First-principles data

Ba8Ca8Mg7SiP16 [Pm] by LAK → formation enthalpy -1.14 eV atom⁻¹
NaScZr2N4 [R-3m] by r2SCAN meta-GGA → formation enthalpy -1.74 eV atom⁻¹
Sn(SO4)2 [P21/c] by r2SCAN meta-GGA → formation enthalpy -1.44 eV atom⁻¹ [experiment: Sn(SO4)2 (phase not stated): formation enthalpy -393.4 kcal/mol (single crystal, 298 K)]
CsBaPtAu2 [Cmcm] by r2SCAN meta-GGA → formation enthalpy -0.58 eV atom⁻¹
ThZr4Ti2TcSe16 [C2/m] by r2SCAN+rVV10 → formation enthalpy -1.35 eV atom⁻¹
Li4Mg24Zn8Hf3O40 [P1] by r2SCAN meta-GGA → formation enthalpy -2.69 eV atom⁻¹
Cs20Na2Cu8TiNb8MoTe40 [C2] by r2SCAN+rVV10 → formation enthalpy -0.82 eV atom⁻¹
YAu2 [I4/mmm] by r2SCAN meta-GGA → formation enthalpy -0.92 eV atom⁻¹ [experiment: formation enthalpy -253.8 kJ/mol (high-temperature direct synthesis calorimetry)]
CrTaN2 [P63/mmc] by r2SCAN meta-GGA → formation enthalpy -1.08 eV atom⁻¹
FeGaN2 [I-42d] by r2SCAN meta-GGA → formation enthalpy -0.34 eV atom⁻¹
GdCu5In [R-3m] by r2SCAN meta-GGA → formation enthalpy -0.23 eV atom⁻¹
YThCo10 [P6/mmm] by r2SCAN meta-GGA → formation enthalpy -0.05 eV atom⁻¹
NbRuBe [Pmma] by r2SCAN meta-GGA → formation enthalpy -0.46 eV atom⁻¹
Zr3Ta2Ga3C [P63/mcm] by GGA-PBEsol → formation enthalpy -0.63 eV atom⁻¹
CoNi5Sn2 [Amm2] by r2SCAN meta-GGA → formation enthalpy -0.06 eV atom⁻¹
TlAg31O16N16S8 [P1] by r2SCANh → formation enthalpy -0.05 eV atom⁻¹
Sr2Ir3Ga [R-3m] by r2SCAN meta-GGA → formation enthalpy -0.41 eV atom⁻¹
Sc7WN9 [R3] by DFT-LDA → formation enthalpy -1.95 eV atom⁻¹
Y2AlSi2 [P4/mbm] by r2SCAN meta-GGA → formation enthalpy -0.77 eV atom⁻¹
KYMnWO6 [P21] by HSE06 hybrid DFT → formation enthalpy -2.53 eV atom⁻¹
Hf9ZrInGa3C6Sb [P3m1] by r2SCAN meta-GGA → formation enthalpy -0.86 eV atom⁻¹
CuNiF6 [P-1] by HSE06 hybrid DFT → formation enthalpy -1.67 eV atom⁻¹
La10Mg5Ga2Ge3O29 [P1] by r2SCAN+U → formation enthalpy -3.19 eV atom⁻¹
Y2C2Sb [C2/m] by r2SCAN+rVV10 → formation enthalpy -0.71 eV atom⁻¹